DFT results

Calculations on Cu₂NiWO₅ [P-1] with r²SCAN+U (remark: the magnetic order is undecided) yield a maximum local magnetic moment of 1.71 μB, a net magnetization of 0.00 T and an energy by which FM order is favored over the best competing order of -6 meV per magnetic atom.
With r²SCAN+rVV10, we obtain for Ca₂YP [P4/nmm] a maximum local magnetic moment of 0.05 μB, a net magnetization of 0.04 T and a magnitude of the spin polarisation P at the Fermi energy of 15 %.
Calculations on Fe₂CuGe [P4/mmm] with r2SCAN meta-GGA (remark: the magnetic order is undecided) yield a maximum local magnetic moment of 2.78 μB, a net magnetization of 1.23 T, a magnitude of the spin polarisation P at the Fermi energy of 9 % and an energy by which FM order is favored over the best competing order of 0.0 meV per magnetic atom.
With r²SCAN+U, we obtain for LuNiO₂ [C2/m] a maximum local magnetic moment of 0.95 μB, a net magnetization of 0.00 T and an energy by which FM order is favored over the best competing order of -4 meV per magnetic atom.
Calculations on HfVZn₂ [R-3m] with r2SCAN meta-GGA yield a maximum local magnetic moment of 2.50 μB, a net magnetization of 0.00 T and a magnitude of the spin polarisation P at the Fermi energy of 0.00 %.
With HSE06+D3, we obtain for Fe₂HfSe₄ [C2/c] a maximum local magnetic moment of 3.35 μB, a net magnetization of 0.00 T and an energy by which FM order is favored over the best competing order of -158 meV per magnetic atom.
Calculations on EuTiCr₃As₅ [P6₃mc] with r2SCAN meta-GGA (remark: the magnetic order is undecided) yield a maximum local magnetic moment of 6.68 μB, a net magnetization of 0.59 T, a magnitude of the spin polarisation P at the Fermi energy of 16 % and an energy by which FM order is favored over the best competing order of -57 meV per magnetic atom.
With r2SCAN meta-GGA, we obtain for LiNd₂OsO₆ [P2₁/c] (remark: 4f moments left out) a maximum local magnetic moment of 1.34 μB, a net magnetization of 0.00 T and an energy by which FM order is favored over the best competing order of -20 meV per magnetic atom.
Calculations on FeTa₂Te₆ [C2/m] with r²SCAN+rVV10 yield a maximum local magnetic moment of 2.74 μB, a net magnetization of 0.00 T, a magnitude of the spin polarisation P at the Fermi energy of 0.00 % and an energy by which FM order is favored over the best competing order of -9.6 meV per magnetic atom.
Calculations on Cr3Fe3Ga2B [P-62m] with r2SCAN meta-GGA yield a maximum local magnetic moment of 2.45 μB, a net magnetization of 0.00 T, a magnitude of the spin polarisation P at the Fermi energy of 0.00 % and an energy by which FM order is favored over the best competing order of -77 meV per magnetic atom.
With r2SCAN meta-GGA, we obtain for alpha-SrCr₂O₄ a maximum local magnetic moment of 2.38 μB, a net magnetization of 0.00 T and an energy by which FM order is favored over the best competing order of -45 meV per magnetic atom.
With r2SCAN meta-GGA, we obtain for BaMn₃Se₄ [Ama2] a maximum local magnetic moment of 4.25 μB, a net magnetization of 0.00 T and an energy by which FM order is favored over the best competing order of -160 meV per magnetic atom.
With r2SCAN meta-GGA, we obtain for TmScCr4Si4 [P4/mmm] (remark: 4f moments left out) a maximum local magnetic moment of 2.72 μB, a net magnetization of 0.00 T, a magnitude of the spin polarisation P at the Fermi energy of 0.00 % and an energy by which FM order is favored over the best competing order of -353 meV per magnetic atom.
Calculations on LuMn₂Ge₂ [I4/mmm] with r2SCAN meta-GGA yield a maximum local magnetic moment of 3.37 μB, a net magnetization of 0.00 T, a magnitude of the spin polarisation P at the Fermi energy of 0.00 % and an energy by which FM order is favored over the best competing order of -35 meV per magnetic atom. In the lab, LuMn2Ge2 (I4/mmm) shows an ordered moment of 2.32 μB (polycrystal, for Mn, 2 K, neutron powder diffraction).
With r2SCAN meta-GGA, we obtain for Ac₄Mn₃AlSi₄B₁₂ [C222] a maximum local magnetic moment of 3.56 μB, a net magnetization of 0.00 T, a magnitude of the spin polarisation P at the Fermi energy of 0.00 % and an energy by which FM order is favored over the best competing order of -107 meV per magnetic atom.
Calculations on FeRh₃Bi₁₂ [R-3] with r²SCAN+rVV10 yield a maximum local magnetic moment of 2.02 μB, a net magnetization of 0.00 T, a magnitude of the spin polarisation P at the Fermi energy of 0.00 % and an energy by which FM order is favored over the best competing order of -8 meV per magnetic atom.
With r2SCAN meta-GGA, we obtain for Y₅B₂ [Pmm2] (remark: the magnetic order is undecided) a maximum local magnetic moment of 0.40 μB, a net magnetization of 0.09 T, a magnitude of the spin polarisation P at the Fermi energy of 4 % and an energy by which FM order is favored over the best competing order of 3 meV per magnetic atom.
With r²SCAN+U, we obtain for CsCoO2 [C2/c] a maximum local magnetic moment of 2.71 μB, a net magnetization of 0.20 T and an energy by which FM order is favored over the best competing order of -245 meV per magnetic atom. In the lab, CsCoO2 (Cmce) shows an ordered moment of 2.628 μB (for Co, 300 K, neutron powder diffraction).
With r²SCAN+rVV10, we obtain for Co3Ag3Sb4 [C2/m] a maximum local magnetic moment of 0.83 μB, a net magnetization of 0.00 T, a magnitude of the spin polarisation P at the Fermi energy of 0.00 % and an energy by which FM order is favored over the best competing order of -13 meV per magnetic atom.
Calculations on HfMnZn₂ [P3m1] with r2SCAN meta-GGA (remark: the magnetic order is undecided) yield a maximum local magnetic moment of 3.16 μB, a net magnetization of 0.10 T, a magnitude of the spin polarisation P at the Fermi energy of 1 % and an energy by which FM order is favored over the best competing order of -71 meV per magnetic atom.
Calculations on Cd4Zn7CoMo12O48 [P1] with r²SCAN+U (remark: the magnetic order is undecided) yield a maximum local magnetic moment of 2.59 μB, a net magnetization of 0.04 T and an energy by which FM order is favored over the best competing order of 0.0 meV per magnetic atom.
Calculations on Ca₂NiZn₂P₃ [P6₃/mmc] with r2SCAN meta-GGA (remark: the magnetic order is undecided) yield a maximum local magnetic moment of 0.25 μB, a net magnetization of 0.02 T, a magnitude of the spin polarisation P at the Fermi energy of 55 % and an energy by which FM order is favored over the best competing order of 0.0 meV per magnetic atom.
Calculations on SrMn2As2 [I4/mmm] with r²SCANh yield a maximum local magnetic moment of 4.12 μB and a net magnetization of 0.00 T. Experiment gives SrMn2As2 (trigonal CaAl2Si2-type, P-3m1) an ordered moment of 3.6 μB (for Mn, neutron diffraction).
With HSE06 hybrid DFT, we obtain for Mn₂FeO₃ [Ibam] a maximum local magnetic moment of 4.03 μB, a net magnetization of 0.00 T and an energy by which FM order is favored over the best competing order of -118 meV per magnetic atom.
Calculations on MnAl2O5 [Cc] with HSE06 hybrid DFT (remark: the magnetic order is undecided) yield a maximum local magnetic moment of 2.52 μB, a net magnetization of 0.49 T and an energy by which FM order is favored over the best competing order of 1 meV per magnetic atom.
With r²SCAN+rVV10, we obtain for Cu₃VS₃ [P1] (remark: the magnetic order is undecided) a maximum local magnetic moment of 1.73 μB, a net magnetization of 0.10 T and a magnitude of the spin polarisation P at the Fermi energy of 47 %.
Calculations on KLi₆Ni₂N₃ [P-3m1] with r2SCAN meta-GGA yield a maximum local magnetic moment of 0.72 μB, a net magnetization of 0.00 T, a magnitude of the spin polarisation P at the Fermi energy of 0.00 % and an energy by which FM order is favored over the best competing order of -22.6 meV per magnetic atom.
With r²SCAN+U, we obtain for SrFeSi₂O₆ [P6₃/mcm] a maximum local magnetic moment of 3.40 μB, a net magnetization of 0.00 T and an energy by which FM order is favored over the best competing order of -1 meV per magnetic atom.
With r2SCAN meta-GGA, we obtain for BaNb₂Ni [P4/nmm] a maximum local magnetic moment of 0.09 μB, a net magnetization of 0.05 T and a magnitude of the spin polarisation P at the Fermi energy of 4 %.
Calculations on MnAuNbS₄ [P3m1] with r²SCAN+rVV10 yield a maximum local magnetic moment of 3.15 μB, a net magnetization of 0.00 T, a magnitude of the spin polarisation P at the Fermi energy of 0.00 % and an energy by which FM order is favored over the best competing order of -6 meV per magnetic atom.
Calculations on Cu₂ZrGeO₆ [I4/mmm] with r2SCAN meta-GGA yield a maximum local magnetic moment of 0.44 μB, a net magnetization of 0.01 T, a magnitude of the spin polarisation P at the Fermi energy of 20 % and an energy by which FM order is favored over the best competing order of -48 meV per magnetic atom.
With r2SCAN meta-GGA, we obtain for Mn₂Fe₃Co₇Ga₂ [R-3m] a maximum local magnetic moment of 3.07 μB, a net magnetization of 1.71 T, a magnitude of the spin polarisation P at the Fermi energy of 4 % and an energy by which FM order is favored over the best competing order of 62 meV per magnetic atom.